Calculated properties

With r²SCAN+D3(BJ), we obtain for wurtzite BP [P63mc] (+1% biaxial strain in the (10-10) plane) a mean atomic volume of 11.7 Å³/atom. When unstrained BP (F-43m) is measured, the volume is 11.77 Å³/atom (diffraction).
Calculations on Fr6Se2IBr [P-6m2] (+2% biaxial strain in the (0001) plane) with GGA-PBEsol yield an elastic strain energy of 1.754 meV/atom and a mean in-plane normal stress in the tension-positive convention of 0.241 GPa.
With HSE, we obtain for Hf6N2O [P-31m] (5 GPa) a calculated energy gap of 0.00 eV.
With PET-OMAD-S (machine-learned potential), we obtain for HfPdAgCd [F-43m] a mean atomic volume of 17.5 Å³/atom.
Calculations on Ba4PIBr4 [Cm] with HSE yield a calculated energy gap of 2.38 eV.
With DFT-LDA, we obtain for N2SeS2O2 [C2/c] (2 GPa) (remark: without LO-TO splitting) a maximum zone-center phonon frequency (no LO-TO splitting) of 1174 cm^-1.
With DFT-LDA, we obtain for SnGeO4 [Cmmm] (remark: without LO-TO splitting) a maximum zone-center phonon frequency (no LO-TO splitting) of 792 cm^-1.
With PET-MAD-S 1.6 (machine-learned potential), we obtain for Ba2RhCu2 [R-3m] (remark: without LO-TO splitting) a maximum zone-center phonon frequency (no LO-TO splitting) of 207 cm^-1.
With GGA-PBEsol, we obtain for Sc4GaN5 [Immm] (remark: doubtful) a mean high-frequency relative permittivity of 10.80, an average κ_L at 300 K of 7.183 W/mK, an average κ_L at 300 K (isotopically pure) of 7.199 W/mK and a directionally averaged long-wavelength refractive index of 3.286.
With HSE, we obtain for ScNb2Mn3 [P4/mmm] (remark: doubtful: the run may have ended in a false, metastable or unconverged electronic or spin state) a mean density of states in a window of roughly ±0.2 eV centred on E_F of 0.448 states/eV per atom, a near-E_F spin polarization of -42.81 % and a max. atomic spin moment m_s of 4.105 μB.
Calculations on VAuAl [P63/mmc] with DFT-LDA (remark: not the ground state) yield a mean density of states in a window of roughly ±0.2 eV centred on E_F of 1.193 states/eV per atom, a near-E_F spin polarization of 27.08 % and a max. atomic spin moment m_s of 1.343 μB.
With HSE, we obtain for GaZrCN [R3m] a mean atomic volume of 12.9 Å³/atom.
With PET-OMAD-S (machine-learned potential), we obtain for VRu2Zn [P4/mmm] (8 GPa) (remark: without LO-TO splitting) a maximum zone-center phonon frequency (no LO-TO splitting) of 296 cm^-1.
Calculations on CdTiN2 [R-3m] with DFT-LDA yield a stiffness matrix element C33 of 360.3 GPa, a stiffness matrix element C44 of 32.98 GPa and a VRH Poisson's ratio of 0.346.
Calculations on In2AlSbAs2 [P3m1] with GGA-PBEsol yield a bulk modulus K of 54 GPa.
With PET-OMat-S (machine-learned potential), we obtain for Ta3VCr8 [P-4m2] a wavenumber of the lowest-lying optical phonon at the Brillouin zone centre (negative if imaginary) of 108.7 cm^-1.
Calculations on HgMn3Se3Te [P3m1] with DFT-LDA (remark: not the ground state) yield a net magnetic moment μ of 1.86 μB/atom.
Calculations on V2Pd8NiRu [C2/m] with PET-OMat-S (machine-learned potential) (remark: without LO-TO splitting) yield a maximum zone-center phonon frequency (no LO-TO splitting) of 230 cm^-1.
With PET-OMAD-S+D3(BJ) (machine-learned potential), we obtain for delafossite YCuO2 [R-3m] (under biaxial strain of +2.4% in the (0001) plane, other dimensions fixed) an elastic strain energy of 13.26 meV/atom and a mean in-plane normal stress in the tension-positive convention of 5.678 GPa.
With HSE, we obtain for RbCdClBr2 [P21/m] (under biaxial strain of +1.5% in the (001) plane, other dimensions fixed) a calculated smallest direct gap of 4.254 eV.
With r²SCAN, we obtain for PtNi5 [P-6m2] (-1.5% biaxial strain in the (0001) plane) (remark: doubtful: the run may have ended in a false, metastable or unconverged electronic or spin state) a wavenumber of the lowest-lying optical phonon at the Brillouin zone centre (negative if imaginary) of -295.2 cm^-1.
Calculations on In4S4TeSe [Imm2] (strained +3% in shear between [010] and [001]) with r²SCAN yield a calculated energy gap of 1.93 eV.
Calculations on HfTa2W3 [P-3m1] with SCAN+rVV10 yield a mean density of states in a window of roughly ±0.2 eV centred on E_F of 0.952 states/eV per atom.
With HSE, we obtain for Cs2ZnPbCl6 [Fm-3m] a mean atomic volume of 30.5 Å³/atom.